Within DFT (PBEsol), a RuNi$_{2}$Si$_{6}$(10$\bar{1}$0) slab (space group P$\bar{3}$m1, no. 164) (film 10.0 angstroms in thickness) is found to have a WF of 4.89 eV.

In the lab, the (110) surface of ZnSe (F-43m) shows an ionisation energy of 6.82 eV ((110) face). Within PBEsol+D3(BJ), a zincblende ZnSe(110) slab (film 10.1 angstroms in thickness) is found to have a valence band maximum below the vacuum level of 5.73 eV.

When bulk ZrAl3 (tetragonal, I4/mmm) is measured, the band gap is 0 eV (a metal, no gap). a D023 ZrAl$_{3}$(100) slab (space group I4/mmm, no. 139) (film 8.0 angstroms in thickness) was studied in r2SCAN meta-GGA, where its theoretical bandgap energy equals 0.00 eV.

an epsilon-FeSi(001) slab (space group P2$_{1}$3, no. 198) (film 4.4 angstroms in thickness) was studied in DFT (PBEsol), where its magnetization M equals 0.74 μ_B/atom.